DFT results

## monoclinic CuSiS2Se (C2/m, monoclinic), +2.4% (001) biaxial strain
r2SCAN+rVV10 results
distance from selenium to the furthest atom in its first coordination sphere: 2.437 Å

## CH2As4 (P1)
PET-OMat-S+D3(BJ) (machine-learned potential) results
remark: doubtful: it relaxed to a cell whose proportions differ from the given one's by over 8%; without LO-TO splitting
highest optical phonon frequency at Γ: 2995 cm^-1

## orthorhombic Hf3Sn (Cmcm, orthorhombic)
PET-MAD-S 1.6 (machine-learned potential) results
volume: 21.5 Å3/atom

## Ba2LaTaO6 (C2/m), +1% uniaxial strain along [100], other dimensions held
PBEsol results
E_strained − E_unstrained: 0.862 meV per atom
tension-positive uniaxial stress: 2.079 GPa

## orthorhombic Cs4Ca4AsPSb2 (Aem2, orthorhombic)
PET-OMat-S+D3(BJ) (machine-learned potential) results
incompressibility: 19 GPa

## SrBiFeNbO6 (R3), -2.25% biaxial strain in the (0001) plane
mBEEF results
maximum site-projected spin moment: 3.637 μ_B
E_strained − E_unstrained: 11.33 meV per atom
average in-plane stress (tensile positive): -5.636 GPa

## orthorhombic SrIrPd (Imma, orthorhombic), same cell size and shape as SrIrNi
r2SCAN results
mean density of states in a window of roughly ±0.2 eV centred on EF: 0.544 states/eV per atom
GH: 68.10 GPa
VRH-averaged elastic modulus E: 182.2 GPa
VRH Poisson's ratio: 0.338
longitudinal sound speed in the polycrystalline material: 4.813 km s⁻¹
S-wave velocity of the polycrystalline material: 2.381 km s⁻¹

## HfV2SnS8 (P2/m)
rVV10 results
mean bond length between the Hf site and its 6 nearest neighbours: 2.553 Å

## tetragonal Ta3Ir2 (P4/mmm, tetragonal)
r2SCAN results
mean density of states in a window of roughly ±0.2 eV centred on EF: 0.804 states/eV per atom

## tetragonal PbAl2SnO6 (P4/mmm, tetragonal)
HSE06 results
remark: doubtful: it includes the strain energy of another functional's geometry
E_f: -1.86 eV atom⁻¹

## hexagonal tin ditelluride (P63mc, hexagonal)
LDA (VWN) results
mean density of states in a window of roughly ±0.2 eV centred on EF: 0.522 states/eV per atom

## monoclinic BeCdHg4Zn2Te8 (Cm, monoclinic), 1 GPa
r2SCAN0 results
calculated bandgap energy: 1.62 eV

## monoclinic nickel tungsten oxide (P2/c, monoclinic), +4.5% [010] uniaxial strain, lateral dimensions fixed
HSE06 results
maximum site-projected spin moment: 1.758 μ_B
E_strained − E_unstrained: 15.32 meV per atom
tension-positive uniaxial stress: 9.917 GPa
experiment: unstrained NiWO4 (P2/c): ordered moment 2.25 μB (single crystal, for Ni, single-crystal neutron diffraction)

## monoclinic Hf3Zr2CrN6 (P2/m, monoclinic), +1% strain applied along the [100] axis
r2SCAN results
mean density of states in a window of roughly ±0.4 eV centred on EF: 0.308 states/eV per atom
spin polarisation in the vicinity of the Fermi level: -2.11 %
maximum site-projected spin moment: 2.458 μ_B

## tetragonal CoCuIn (I4mm, tetragonal), 8 GPa
BEEF-vdW results
calculated bandgap energy: 0.00 eV

## tetragonal Cs4RbAuO2Se (P4/mmm, tetragonal)
AM05 results
GH: 9.02 GPa
VRH-averaged elastic modulus E: 23.75 GPa
elastic tensor component C11: 38.15 GPa
elastic tensor component C12: 9.11 GPa
elastic tensor component C13: 12.80 GPa

## trigonal CaMg2AsSb (P3m1, trigonal)
optPBE-vdW results
calculated bandgap energy: 1.06 eV

## Sc2TeN (P4/mmm)
HSE06 results
volume: 18.8 Å3/atom

## hexagonal LaCuS2 (P63/mmc, hexagonal)
PBEsol results
volume: 28.7 Å3/atom
experiment: LaCuS2 (P21/c): volume 20.86 Å³/atom (diffraction)

## hexagonal Ti4InSnC2 (P-6m2, hexagonal)
HSE06 results
E_f: -0.83 eV atom⁻¹

## tetragonal LaRhNiSnSb (P4/nmm, tetragonal), (100) biaxial strain, ε∥ = -3%, ε⊥ = 0
PBEsol results
mean density of states in a window of roughly ±0.2 eV centred on EF: 0.558 states/eV per atom
E_strained − E_unstrained: 34.58 meV per atom
average in-plane stress (tensile positive): -9.846 GPa

## Nb2PbC (P63/mmc)
r2SCAN results
mean density of states in a window of roughly ±0.2 eV centred on EF: 0.429 states/eV per atom

## tetragonal K2TaNbO6 (P4/mmm, tetragonal)
HSE06 results
remark: doubtful: it includes the strain energy of another functional's geometry
total-energy difference E − E_Cm: 4.68 meV per atom

## tetragonal Mg5NiIn (P4/mmm, tetragonal), +0.75% (001) biaxial strain
N12 results
volume: 20.1 Å3/atom